r2SCAN run on C2MoTi (R3m), silicon at the carbon position (site 2 of 2), 7.14% Si finished: lattice constant a = 3.053 Å, lattice constant c = 15.88 Å, mean distance from the doped site to its 6 nearest neighbours = 2.318 Å, change in volume per atom = 4.056 %
PET-MAD-S 1.6 (machine-learned potential) run on CdHg4MgTe8Zn2 (Cm) finished: transverse speed of sound in a polycrystal = 1.374 km/s, elastic Debye temperature = 142.9 K
TM run on CuO2Sn (P4mm) (remark: doubtful: it includes the strain energy of another functional's geometry) finished: energy of mixing from SnO and CuO in the P4/nmm structure = 52.62 meV/atom
PBEsol run on TiAgIn, (11-20) film, about 9 Å thick, with Mg for the outermost Ag finished: work function = 4.0 eV
MACE-MPA-0 (machine-learned potential) run on purple gold (Al2Au), scandium at the gold position, 1 in 16 finished: substitution energy = 2.9 eV
r2SCAN+SOC run on Sc4Ga3Si (Pmm2), neutral Sc vacancy (next to 3 Ga and 4 Si), 32-atom cell, from the pure elements finished: formation energy = 3.5 eV
WC run on delafossite CoO2Pt, gold at the platinum position, 1 in 7 (remark: doubtful: the average over energy may be far from the value at the Fermi level itself, and can even change the other way) finished: density of states within about 0.4 eV of the Fermi level = 0.304 states/eV per atom
r2SCAN run on Mg3Ga2Al (Ibam), (010) surface, 21.3 Å film (remark: doubtful) finished: work function = 3.6 eV
r2SCAN run on (11-20)-oriented Br6CsPbTl surface (P312), 7.5 Å film finished: electron affinity = 4.8 eV
r2SCAN run on LaTaN2O (Pmc21), (010) surface, 11.3 Å film finished: electron affinity = 3.4 eV
r2SCAN run on SrPd2Au4 (I4/mmm), (100) surface, 3.5 Å film finished: work function = 5.4 eV
TM run on BaSrUNiO6 (F-43m) finished: volume = 14 Å³ per atom
HSE06 run on CdCl2SSn (Cmcm), oxygen at the chlorine position, 1 in 12 finished: calculated widest gap near the Fermi level = 1.700 eV, calculated gap between filled and empty levels = 1.157 eV, net spin moment of the cell = 1 μB, largest spin moment on one atom = 0.328 μB; vs experiment: undoped CdCl2SSn (orthorhombic): band gap = 2.87 eV
r2SCAN run on Ca2LaSe3 (P-3m1), phosphorus at the selenium position (next to 3 Ca and 3 La), 1 in 12 finished: density of states within about 0.4 eV of the Fermi level = 0.259 states/eV per atom
HSE06 run on Li3TaO4 (I-43m), Zn substituting for Li, 1 in 12 finished: calculated widest gap near the Fermi level = 3.561 eV, calculated gap between filled and empty levels = 1.103 eV, net spin moment of the cell = 1 μB, largest spin moment on one atom = 0.198 μB; vs experiment: undoped Li3TaO4 (alloy, Fm-3m): band gap = 4.65 eV
GAM run on (001)-oriented Co4Ni surface (Immm), 6.1 Å film finished: work function = 4.2 eV